DFT results

With HSE, we obtain for a neutral gallium vacancy (site 4 of 4) in tetragonal Ga5Zn3Sr2 (space group #115) (simulation box of 30 atoms) a near-Fermi-level density of states (DOS, window half-width ≈ 0.4 eV) of 0.295 states/eV per atom.
As measured, bulk TlBr (Pm-3m) has a smallest direct gap of 3.05 eV (optical). Calculations on the (11-20) surface of TlBr (space group P63/mmc) (11.2 Å film) with HSE yield a calculated smallest direct gap of 3.083 eV.
With LDA, we obtain for gallium replacing copper in cubic CuPt7 (space group #225) (substituted fraction x = 1/4) (remark: doubtful: it includes the strain energy of another functional's geometry) a substitutional energy of -1.44 eV.
With AM05, we obtain for a (100)-oriented film of ordered In0.25Ga0.75 (t_film ≈ 8 Å, surface ∥ parent {110}_tet, Pd replacing the outermost Ga) a workfunction of 3.68 eV.
With r²SCAN, we obtain for monoclinic Ga6NP3As2 (space group #6) an E_form of -0.39 eV/atom.
Calculations on the (101) surface plane of TlSe-type InTlTe2 (d_slab = 10.8 Å) with HSE yield an E_vac − E_VBM of 4.96 eV.
With optB86b-vdW, we obtain for the (001) surface plane of monoclinic RuMgO4 (space group #13) (d_slab = 5.0 Å) (remark: doubtful: it includes the strain energy of another functional's geometry) a surface energy of 1.23 J/m2.
Calculations on the (100) surface plane of tetragonal Pt2CaGeSi (space group #129) (d_slab = 8.5 Å) with r2SCAN+SOC yield a surface energy of 1.00 J/m2.
With LDA, we obtain for the (100) surface of InBi (space group P4/nmm) (4.9 Å film) (remark: doubtful) a workfunction of 4.30 eV.
Calculations on a neutral Ga vacancy (site 2 of 4) in Ga4N3As (space group Pmn21) (32-atom cell) with r²SCAN yield a near-Fermi-level density of states (DOS, window half-width ≈ 0.4 eV) of 0.234 states/eV per atom.
With HSE, we obtain for the (100) surface plane of orthorhombic CoNbGe (space group #62) (d_slab = 9.4 Å) a near-Fermi-level density of states (DOS, window half-width ≈ 0.2 eV) of 0.181 states/eV per atom.
Calculations on calcium replacing barium in tetragonal WCdBa2O6 (space group #87) (substituted fraction x = 1/6) with DD-RSH-CAM yield a calculated maximum gap around the Fermi energy of 5.680 eV and a calculated E_LUMO − E_HOMO of 5.680 eV.
With LDA, we obtain for a neutral Zn interstitial in Zn3GeSb4 (space group I-42m) (32-atom cell, from the pure elements) (remark: doubtful: it includes the strain energy of another functional's geometry) a formation enthalpy of -0.21 eV.
With HSE, we obtain for the (101) surface plane of tetragonal Sn2Pd4Ca (space group #140) (d_slab = 11.6 Å) a workfunction of 4.07 eV.
Calculations on the (101) surface plane of tetragonal Al2Ru (space group #139) (d_slab = 8.8 Å) with HSE (remark: doubtful: the k-mesh, or the interpolation on it, may be too coarse) yield a workfunction of 4.24 eV.
In experiments on undoped Ca2Sb2O7 (Imma), the band gap is 4.02 eV. Calculations on sulfur replacing oxygen (2-fold site) in weberite Ca2Sb2O7 (substituted fraction x = 1/28) with r²SCAN yield a calculated maximum gap around the Fermi energy of 2.413 eV and a calculated E_LUMO − E_HOMO of 2.413 eV.
Calculations on a neutral titanium vacancy (site 1 of 3) in trigonal Nb3Ti3Hf2C4 (space group #156) (simulation box of 48 atoms) with r2SCAN+SOC yield a near-Fermi-level density of states (DOS, window half-width ≈ 0.4 eV) of 0.566 states/eV per atom.
With vdW-DF3-opt1, we obtain for rhombohedral Al3Ni4Hf (space group #166) a near-Fermi-level density of states (DOS, window half-width ≈ 0.4 eV) of 0.522 states/eV per atom.
Calculations on the (10-10) surface plane of hexagonal Sn2In3PtY3 (space group #189) (d_slab = 13.0 Å) with r²SCAN yield a workfunction of 3.54 eV.
With optB88-vdW, we obtain for trigonal CoRu2 (space group #164) a net magnetic moment μ of 0.24 Bohr magnetons per atom.
Calculations on the (110) surface plane of tetragonal Al5Ni4Ru (space group #123) (d_slab = 6.2 Å) with GGA-PBEsol yield a surface energy of 1.92 J/m2.
With TM, we obtain for monoclinic Mo3TiS6Se2 (space group #6) a near-Fermi-level density of states (DOS, window half-width ≈ 0.4 eV) of 0.325 states/eV per atom.
Calculations on the (100) surface of Ru2PtCuAl2 (space group Cmmm) (8.3 Å film) with r2SCAN+D3(BJ)-ATM+SOC yield a surface energy of 2.53 J/m2.
Calculations on the (010) surface of Sr2ZnGeN (space group P21/m) (3.8 Å film) with r2SCAN+D3(BJ)-ATM yield a surface energy of 0.78 J/m2.